GeSiO₄ (space group F4̄3m); PBE; atomic volume 19.3 Å^3/atom
MgCdTe₂ (space group P3m1); PBEsol; atomic volume 33.8 Å^3/atom
Hf₉Zr (space group P6̄m2); PBEsol; atomic volume 21.6 Å^3/atom
MgZnO₂ (space group P4̄m2), at 8 GPa; SevenNet-0+D3(BJ) (machine-learned potential); atomic volume 11.4 Å^3/atom
rutile titanium dioxide (space group P4₂/mnm); rigid-ion Morse (force field); atomic volume 10.5 Å^3/atom; vs expt.: volume 10.41 Å³/atom (diffraction)
alpha-NiS (space group P63/mmc), +2% uniaxial strain along [1-100]; PBEsol; atomic volume 12.8 Å^3/atom; vs expt.: unstrained NiS (P63/mmc): volume 13.71 Å³/atom (300 K, diffraction)
Ta₂O₅ (tantalum pentoxide) (space group Cmmm), [001] axis strained uniaxially by -0.8%; PBE; atomic volume 14.0 Å^3/atom; vs expt.: unstrained Ta2O5 (Pmmm): volume 12.73 Å³/atom (diffraction)
ZrPCl (space group P3m1), -1.6% biaxial strain in the (0001) plane; LDA; atomic volume 21.4 Å^3/atom
NbCrGe (space group P6̄2m), [0001] axis strained uniaxially by +3%; PET-MAD-S 1.6 (machine-learned potential); atomic volume 14.8 Å^3/atom
ZrTiSi₄ (space group F222), biaxially strained by +1.6% in the (010) plane; optB86b-vdW; atomic volume 15.8 Å^3/atom
GeSi₂ (space group P3m1); PET-OMAD-S (machine-learned potential); atomic volume 20.8 Å^3/atom
AuAg₇InBi (space group Pm); vdW-DF-C09; atomic volume 19.3 Å^3/atom
BaCaHf2O6 (space group P4/mmm); PBEsol; atomic volume 13.9 Å^3/atom
In₅PAs₄ (space group I4̄); GFN1-xTB (tight binding); atomic volume 27.8 Å^3/atom
InAl2P3 (space group P3m1), -1.2% biaxial strain in the (0001) plane; PET-OMAD-S (machine-learned potential); atomic volume 21.6 Å^3/atom
perite PbBiO₂Cl; PBE; atomic volume 20.4 Å^3/atom; vs expt.: volume 19.49 Å³/atom (diffraction)
Ag2Li3Cl4Br (space group R3m); MACE-MPA-0 (machine-learned potential); atomic volume 24.9 Å^3/atom
TiTa2Si6 (space group C222); PW91; atomic volume 14.6 Å^3/atom
Mo₂SSe₃ (space group P3̄m1), ordered, space group P3̄m1, 5% unlike pairs; GFN1-xTB (tight binding) (remark: doubtful: it relaxed to a cell whose proportions differ from the given one's by over 8%); atomic volume 19.7 Å^3/atom
SnTi2S6 (space group P-3m1); PBE+D3(BJ); atomic volume 19.7 Å^3/atom
Fe4Nb4Si7 (space group I4/mmm); PBE; atomic volume 13.3 Å^3/atom
PdNi3GeSi3 (space group Pm); PBEsol; atomic volume 12.8 Å^3/atom
Y2CrMnO6 (space group P-6m2), -2.4% biaxial strain in the (10-10) plane; PBE; atomic volume 12.4 Å^3/atom
Ta3Si3CGe5 (space group P3m1); PET-OMat-S (machine-learned potential); atomic volume 20.3 Å^3/atom